Calculated properties

formula & symmetry & system & method & remark & result & measured \\
\hline
YSc$_2$Ge$_6$SbTe$_{12}$ & C2/m & (13$\bar{3}$) face, slab: large & the study of adsorption in HSE06 (starting from r²SCAN+rVV10's structures) & - & HSE06 adsorption energy of CO -0.52 eV & - \\
K3AsO3 & P213 & - & DFT-HSE06 & - & computed band-gap energy 4.90 eV & - \\
LaVO$_3$ & Pnma & point defect $\mathrm{Vac_{O}}^{0}$, O-rich & r²SCAN+U & - & energy of formation 6.20 eV & - \\
Sr$_4$BiO$_7$ & P2$_1$ & - & r²SCAN+rVV10 & - & computed band-gap energy 1.15 eV & - \\
Cd$_2$TiSn$_2$O$_8$ & C2/m & (100) face & DFT-r2SCAN & - & IP 5.93 eV & - \\
CuAlTe$_2$ & P$\bar{3}$m1 & - & DFT-r2SCAN & - & density ρ 4.96 g/cm^3; ΔE vs. competing phases 117 meV/atom; crystal binding energy relative to isolated atoms 3.31 eV atom⁻¹ & CuAlTe2 (chalcopyrite, I-42d): density = 5.5 g/cm³ \\
Na3Y4AgSe6S2 & P2/m & - & DFT-r2SCAN & - & ΔH$_f$ -1.88 eV atom⁻¹ & - \\
Sc$_4$Ti$_3$WN$_8$ & R$\bar{3}$m & - & DFT-r2SCAN & - & magnetic moment per atom 0.00 μB/atom & - \\
Hg2CdS3 & Cmc21 & - & r²SCAN+rVV10 & - & shear modulus G 14 GPa; Young's modulus (Y) 39 GPa & - \\
RuO$_2$ & Pbcn & - & DFT-r2SCAN & - & magnetic moment per atom 0.00 μB/atom & - \\
LaC$_9$ & Amm2 & - & r²SCAN+rVV10 & - & atomic volume 11.1 Å³ per atom & - \\
(As4S6)(S8)3 & R3 & - & r²SCAN+rVV10 & - & atomic volume 27.7 Å³ per atom & - \\
tetragonal perovskite BaTiO$_3$ & - & point defect $\mathrm{K_{i}}$ & a hydrogen-like model (on r²SCAN's band mass) & a hydrogen-like estimate & donor level below the CBM 0.00 eV; trap depth of the deepest defect level, relative to the nearest band edge 0.00 eV & - \\
Co$_3$TeO$_6$ & R3 & - & r²SCAN+U+rVV10 & the magnetic order is undecided & maximum local magnetic moment 2.59 Bohr magnetons; J$_s$ 0.00 T; energy change from FM to the most stable non-FM ordering -11.5 meV per magnetic atom & ordered moment = 2.87 μB (for Co, 1.5 K, neutron powder diffraction) \\
V$_2$Ag$_6$C & R$\bar{3}$m & (0001) face & DFT-r2SCAN & - & E$_{surf}$ 0.89 J/m2 & - \\
Nb2Ge & Pnnm & - & DFT-r2SCAN & - & formation energy E$_f$ of the most favorable swap defect between two different elements 2.51 eV & - \\
Ge$_2$Sb$_2$O$_9$ & C2/c & - & DD-r²SCANH with spin-orbit coupling & - & E$_g$^dir − E$_g$ (DD-r2SCANH) 0.05 eV & - \\
Ac$_6$AsS$_5$ & C2/m & - & DFT-r2SCAN & - & computed band-gap energy 0.00 eV & - \\
titanite-type CaSi$_2$O$_5$ & C2/c & (100) face & band alignment in G0W0 (on r²SCAN's bands) & - & G0W0 ionization potential of the most stable surface 8.91 eV; E$_{vac}$ − E$_{CBM}$ (G0W0, most stable face) 0.47 eV & - \\
NaCaBiWO$_6$ & Pna2$_1$ & - & DFT-HSE06 & - & computed minimum direct band gap 4.20 eV; bandgap calculated with spin–orbit coupling (SOC) 3.99 eV & - \\
BaLuYSn2Se & Pmmn & (001) surface & DFT (LDA) & - & E$_{surf}$ 0.38 J/m2 & - \\
SrCuZnGaS4 & I-4 & - & DFT-r2SCAN & - & magnetic moment per atom 0.00 μB/atom & - \\
Sc$_3$Ti$_2$Ge$_3$ & P6$_3$/mcm & (11$\bar{2}$2) face & DFT-PBEsol & - & workfunction 3.72 eV & - \\
Mn$_2$RuCu & P4/mmm & - & DFT-r2SCAN & - & computed band-gap energy 0.00 eV & - \\
Ca$_2$BN$_2$H & P2$_1$/m & - & DD-r²SCANH & - & computed band-gap energy 3.42 eV & - \\
Na$_2$BaMg(PO$_4$)$_2$ & P$\bar{3}$ & - & DFT-r2SCAN & - & density ρ 3.90 g/cm^3; ΔE vs. competing phases -28 meV/atom; crystal binding energy relative to isolated atoms 5.34 eV atom⁻¹ & - \\
NaAlGe2P4 & I-4 & - & DFT-r2SCAN & - & ΔH$_f$ -0.20 eV atom⁻¹ & - \\
LaY$_{23}$UMo$_3$O$_{48}$ & P1 & - & DFT-r2SCAN & - & atomic volume 13.7 Å³ per atom & - \\
Al$_3$VO$_6$ & R$\bar{3}$ & - & r²SCAN+U & - & density ρ 4.23 g/cm^3; ΔE vs. competing phases 35 meV/atom & - \\
KNaBaCu$_4$O$_8$ & Pmmn & - & DFT-r2SCAN & - & shear modulus G 23 GPa; Young's modulus (Y) 60 GPa & - \\
La$_3$Ga$_3$V$_2$O$_{12}$ & Ia$\bar{3}$d & - & DFT-HSE06 & - & computed minimum direct band gap 3.21 eV; bandgap calculated with spin–orbit coupling (SOC) 3.20 eV & - \\
NaAlHfO4 & Pnma & - & DFT-HSE06 & - & ΔH$_f$ -3.04 eV atom⁻¹ & - \\